Calculated properties

Cu3MoAsSe3 (Cmc21) was studied in HSE06, where its theoretical direct gap E_g^dir equals 1.55 eV and its theoretical band gap including spin-orbit coupling equals 1.23 eV. MgS (P63/mmc) was studied in HSE06, where its theoretical direct gap E_g^dir equals 4.00 eV, its density equals 2.22 g/cc and its energy above the convex hull of competing phases equals 38 meV atom⁻¹. Experiment gives MgS (cubic, Fm-3m) a density of 2.68 g/cm³ (298 K). Within HSE06, AgLa3S7Sn (P63) is found to have a theoretical direct gap E_g^dir of 3.08 eV and a theoretical band gap including spin-orbit coupling of 2.94 eV. Within HSE06, F6OPb2Ti (C2/m) is found to have a theoretical direct gap E_g^dir of 4.36 eV and a theoretical band gap including spin-orbit coupling of 4.33 eV. Be2CaN10OP4Y2 (Cmm2) was studied in HSE06, where its theoretical direct gap E_g^dir equals 4.63 eV and its theoretical band gap including spin-orbit coupling equals 4.46 eV. Within HSE06, N11Nd3Si6 (P4bm) (remark: 4f levels left out) is found to have a theoretical direct gap E_g^dir of 4.15 eV. B12H12Mg (R3) was studied in HSE06, where its theoretical direct gap E_g^dir equals 6.24 eV. Within HSE06, orthorhombic LaO4Ta is found to have a theoretical direct gap E_g^dir of 5.02 eV. CaO4S (Cmcm) was studied in HSE06, where its theoretical direct gap E_g^dir equals 7.56 eV. Within HSE06, MgO6PdY2 (P21/c) is found to have a theoretical direct gap E_g^dir of 3.48 eV. CsAc3Sb2Te2 (R-3m) was studied in HSE06, where its theoretical direct gap E_g^dir equals 1.36 eV and its theoretical band gap including spin-orbit coupling equals 0.65 eV. Ag2Hg2S2Se3Si (P1) was studied in r²SCAN, where its theoretical direct gap E_g^dir equals 0.75 eV. As4B3Ba2Mg2N3Zn2 (P-1) was studied in HSE06, where its theoretical direct gap E_g^dir equals 1.42 eV and its theoretical band gap including spin-orbit coupling equals 1.32 eV. Within HSE06, Al3Li3Se4SiTe4 (P2) is found to have a theoretical direct gap E_g^dir of 3.09 eV and a theoretical band gap including spin-orbit coupling of 2.87 eV. Within HSE06, BaO7Si3 (Ama2) is found to have a theoretical direct gap E_g^dir of 6.75 eV and a theoretical band gap including spin-orbit coupling of 6.64 eV. CeGe2N4Na (I-4) was studied in HSE06, where its theoretical direct gap E_g^dir equals 3.66 eV and its theoretical band gap including spin-orbit coupling equals 3.58 eV. Within r2SCAN+rVV10, HgLi2SiTe4 (I-42m) is found to have a theoretical direct gap E_g^dir of 1.16 eV. Within HSE06, Al7Ga6Sb13 (R3) is found to have a theoretical direct gap E_g^dir of 1.58 eV and a theoretical band gap including spin-orbit coupling of 1.22 eV. Within HSE06, ordered Ba0.5Sr0.5H2 (P4/mmm) is found to have a theoretical direct gap E_g^dir of 2.03 eV and a theoretical band gap including spin-orbit coupling of 1.70 eV. FeAsSe (P21/c) was studied in HSE06, where its theoretical direct gap E_g^dir equals 1.30 eV and its theoretical band gap including spin-orbit coupling equals 1.13 eV. When it is measured, the band gap is 0.6 eV (Arrhenius slope of resistivity) and the band gap is 0.6 eV (arsenopyrite type, ceramic, thermal gap, from data at 600-900 K, resistivity versus temperature). F2Ge4Se7 (C2) was studied in HSE06, where its theoretical direct gap E_g^dir equals 2.72 eV. NaO2Sb (C2/c) was studied in HSE06, where its theoretical direct gap E_g^dir equals 2.33 eV and its theoretical band gap including spin-orbit coupling equals 2.29 eV. wurtzite BeSe (P63mc) was studied in r²SCAN, where its theoretical direct gap E_g^dir equals 4.60 eV. Experimentally, BeSe (zincblende, F-43m) has a smallest direct gap of 5.5 eV (direct gap at zone centre). O3Te (Cmcm) was studied in HSE06, where its theoretical direct gap E_g^dir equals 2.66 eV and its theoretical band gap including spin-orbit coupling equals 2.67 eV. In the lab, O3Te (R-3c) shows a band gap of 3.1 eV (reanalysis of a published diffuse reflectance spectrum). Within HSE06, zircon-type O4TmV (remark: 4f levels left out) is found to have a theoretical direct gap E_g^dir of 4.47 eV and a theoretical band gap including spin-orbit coupling of 4.46 eV. Experiment gives it a band gap of 3.7 eV (optical measurement). cubic BaCl2 (Fm-3m) was studied in HSE06, where its theoretical direct gap E_g^dir equals 6.93 eV. CaCdO8W2 (I-4) was studied in HSE06, where its theoretical direct gap E_g^dir equals 4.75 eV. Within HSE06, O12ScY7 (C2/c) is found to have a theoretical direct gap E_g^dir of 5.54 eV and a theoretical band gap including spin-orbit coupling of 5.54 eV. O8RbTi5 (Pm) was studied in r²SCAN, where its theoretical direct gap E_g^dir equals 0.35 eV. Within r²SCAN, Ir2O12W3 (Cmm2) is found to have a theoretical direct gap E_g^dir of 0.34 eV. Within HSE06, Mg3MoN4 (Pmn21) is found to have a theoretical direct gap E_g^dir of 4.33 eV and a theoretical band gap including spin-orbit coupling of 4.24 eV. Within HSE06, BaCu2O4 (Pnma) is found to have a theoretical direct gap E_g^dir of 3.20 eV.